Simulation summary

InCu3O6 in Cmmm, no. 65, neutral oxygen vacancy, crystallographic site 8p (0.19, 0.13, 0), O-rich environment by r2SCAN => ΔE_f 0.99 eV
CuZn2AlSe4 in I-42m, interstitial H by HSE06 => (+1/-1) CTL above the VBM 1.30 eV, (+1/-1) CTL below the CBM 0.94 eV
h-BN, nitrogen-on-boron antisite adjacent to substitutional beryllium on the boron site by PBE0 => (+1/0) CTL above the VBM 1.88 eV, (0/-1) CTL above the VBM 3.65 eV
Sr0.25Y0.75B6 in Pm-3m, no. 221, chemically disordered alloy by r2SCAN => V/N 9.9 Å³/atom
Mg3Ta6O11 in P-3m1, (01-11) surface, ending in half a plane of Mg over Ta by r2SCAN => work function Φ 1.98 eV
rutile TiO2 in P4_2/mnm, no. 136, substitutional magnesium on the titanium site adjacent to substitutional aluminum on the titanium site by HSE06 (remark: sensitive to the host's soft mode; the host may rearrange around Al_Ti–Mg_Ti(+1)) => (+1/0) CTL above the VBM 0.31 eV, (+1/0) CTL below the CBM 3.07 eV
Zr3Gd4O12 in P1, no. 1, (21-3) surface, top layer 3 O, then Gd4Zr3O9, from the bulk band edges by r2SCAN => electron affinity χ 1.20 eV
SnSr2O4 in P4_2/ncm, no. 138, (110) surface, top layer SnSr2O4, then O, from the bulk band edges by HSE06 => valence band maximum below the vacuum level 5.63 eV
1T-ZrSe2, zirconium vacancy by HSE06 => (+2/0) CTL above the VBM 0.09 eV, (+2/0) CTL below the CBM 0.87 eV, (0/-2) CTL above the VBM 0.75 eV, (0/-2) CTL below the CBM 0.21 eV
Y4C7 in P21/c, P on C's site, site 4e at 0.21 0.12 0.95 by r2SCAN with HSE06 band edges => (+1/0) CTL above the VBM 1.17 eV, (+1/0) CTL below the CBM 0.01 eV
Cu2ZnSn0.5Ge0.5S4 in Pmn2_1, no. 31, chemically disordered alloy by HSE06 => calculated band gap with SOC 1.47 eV, calculated bowing parameter b of the energy gap 0.10 eV [measured: undoped Cu2ZnSn0.5Ge0.5S4 (alloy, I-4): band gap 1.9 eV (spectroscopic ellipsometry at room temperature)]
SnGaCuS4 in I-4, no. 82, (110) surface, top layer a half-occupied layer of GaS2, then CuSnS2, from the bulk band edges by r2SCAN => valence band maximum below the vacuum level 6.10 eV